DFT results

With LDA, we obtain for In3GaAl2As6 [No. 25] a formation enthalpy of -0.29 eV per atom. With r2SCAN+rVV10, we obtain for YNiGe2 [No. 166] (remark: doubtful: it includes the strain energy of another functional's geometry) a formation enthalpy of -0.71 eV per atom. With SCAN, we obtain for LiLuS2 [I41/amd] a formation enthalpy of -2.08 eV per atom. Calculations on Ba2IrPdO6 [No. 225] with LDA (remark: not the ground state; doubtful: it includes the strain energy of another functional's geometry) yield a formation enthalpy of -1.91 eV per atom. With PET-OMAD-S (machine-learned potential), we obtain for Ca2Mg3Al [No. 166] a formation enthalpy of -0.14 eV per atom. Calculations on Au3P2 [No. 115] with PBEsol yield a formation enthalpy of 0.21 eV per atom. With PBEsol, we obtain for Y2Se3 (yttrium sesquiselenide) [No. 164] a formation enthalpy of -1.78 eV per atom. With BLYP, we obtain for Sc3PtIn2 [P4/mmm] a formation enthalpy of -0.71 eV per atom. With PET-MAD-S 1.6 (machine-learned potential), we obtain for Mg2Zn2SeTe3 [Cm] a formation enthalpy of -0.89 eV per atom. Calculations on LaMnBiO6 [No. 149] with MS0 (remark: not the ground state) yield a formation enthalpy of -2.15 eV per atom. Calculations on BaK2SnS2Se2 [C2] with r2SCAN yield a formation enthalpy of -1.36 eV per atom. Calculations on Zr4RhCu [No. 65] with r2SCAN yield a formation enthalpy of -0.37 eV per atom. Calculations on BaZrO3 [Cmmm] with HSE06 yield a formation enthalpy of -3.31 eV per atom. Experimentally, BaZrO3 (cubic perovskite, Pm-3m) has a formation enthalpy of -3.68 eV/atom (powder, 298.15 K, emf third-law analysis combined with binary oxide data). With PET-OMAD-S (machine-learned potential), we obtain for PbLaAuSeTe2 [No. 63] a formation enthalpy of -0.81 eV per atom. Calculations on ordered Hf0.5Zr0.5SnSe4 [No. 2] with revTPSS (remark: doubtful: it includes the strain energy of another functional's geometry) yield a formation enthalpy of -0.86 eV per atom. Calculations on Ca2Al3Ge [P-6m2] with revTPSS (remark: doubtful: it includes the strain energy of another functional's geometry) yield a formation enthalpy of -0.30 eV per atom. With HSE06, we obtain for TiNbRu6 [P4/mmm] a formation enthalpy of -0.21 eV per atom. Calculations on ordered CdSe0.4Te0.6 [No. 160] with r2SCAN+D3(BJ) (remark: doubtful: it includes the strain energy of another functional's geometry) yield a formation enthalpy of -0.59 eV per atom. Calculations on ordered Cd0.25Zn0.75S0.75Se0.25 [No. 160] with AM05 yield a formation enthalpy of -0.67 eV per atom. With PET-OMat-S+D3(BJ) (machine-learned potential), we obtain for ordered In0.25Ga0.75Te0.5Se0.5 [No. 160] a formation enthalpy of -0.37 eV per atom. Calculations on MgPt2In [No. 139] with TPSS yield a formation enthalpy of -0.66 eV per atom. Calculations on Ir3Ga [No. 140] with PBEsol yield a formation enthalpy of -0.10 eV per atom. With MACE-MPA-0 (machine-learned potential), we obtain for V3GeS8 [No. 71] a formation enthalpy of -0.54 eV per atom. Calculations on AgAlSe2 [P42/m] with PET-OMAD-S (machine-learned potential) yield a formation enthalpy of -0.50 eV per atom.